With PBE, we obtain for cinnabar-phase cadmium telluride a polycrystalline shear modulus in the Voigt-Reuss-Hill approximation of 16.23 GPa, an E_VRH of 42.75 GPa, an E − EWZ of 110.4 meV atom⁻¹, a VRH Poisson's ratio of 0.317, a longitudinal sound velocity vl (polycrystalline) of 3.115 km s⁻¹ and a vt (polycrystal) of 1.613 km s⁻¹. As measured, CdTe (F-43m) has a shear modulus of 13.9 GPa (polycrystal) and a Poisson's ratio of 0.4. As measured, CdTe (zincblende, F-43m) has a Young's modulus of 37 GPa, a longitudinal speed of sound of 3.35 km/s and a transverse speed of sound of 1.7 km/s (300 K). Calculations on CGe3Si3Sn (#8) (ε_biax = -0.75% in the (001) plane) with PBE (remark: doubtful: the gap is so narrow that the bands may be inverted) yield an electron effective mass m* of 0.24 m0. Calculations on CdClHgP (#156) with PBE yield a V/N of 29.6 Å³/atom. With PBE, we obtain for CoMnP (#62) a first-shell P bond distance (max.) of 2.518 Å. Calculations on BaCoMn2O6 (C2/m) with r2SCAN yield a maximum local spin moment of 3.240 Bohr magnetons. Calculations on ordered Hf0.5Ti0.5WO4 (#10) with PBEsol yield a lattice constant a of 4.812 Å, a lattice constant b of 2.927 Å, a c of 9.627 Å, a crystallographic density Dx of 8.844 g/cm³, an average nearest-neighbor distance of 1.983 Å and an interaxial angle β in the conventional cell of 91.42 °. Calculations on ordered MgSn0.5Ge0.5O3 (#146) (pressure: 4 GPa) with PBEsol yield a (V − V0)/V0 of -2.383 %. With GW (G0W0 from PBE), we obtain for epsilon-FeSi (P213) (at 8 GPa) (remark: doubtful: the step to a band edge, which was taken from another method's bands, may not hold here) a calculated Eg (direct) of 0.203 eV. As measured, FeSi (cubic FeSi (B20), P213) at ambient pressure has a smallest direct gap of 0.07 eV (single crystal, 7 K, spectroscopic ellipsometry). With PBEsol, we obtain for LiCdPtSn (F-43m) a V/N of 17.2 Å³/atom. Calculations on ordered Ga0.75Al0.25As (#38) with PBEsol yield a first-shell As bond distance (max.) of 2.466 Å. Calculations on AgBaF6Ga (#149) with PET-MAD-S 1.6 (machine-learned potential) yield a min. optical phonon freq. at Γ (imag. as negative) of -34.12 1/cm. Calculations on CoNi2Ag3 (Cm) with vdW-DF-C09 (remark: doubtful: it includes the strain energy of another functional's geometry) yield a ΔHf of 0.43 eV/atom.